Simulation summary

[HSE] Ta2O5 (I-4m2): computed minimum direct band gap = 2.06 eV [measured: Ta2O5 (Amm2): band gap = 4.0 eV (powder, diffuse reflectance)]
[r²SCAN] Ba2YFe3O8 (barium yttrium iron oxide) (P4/mmm): ρ = 6.06 g/cm^3, crystal binding energy relative to isolated atoms = 5.74 eV per atom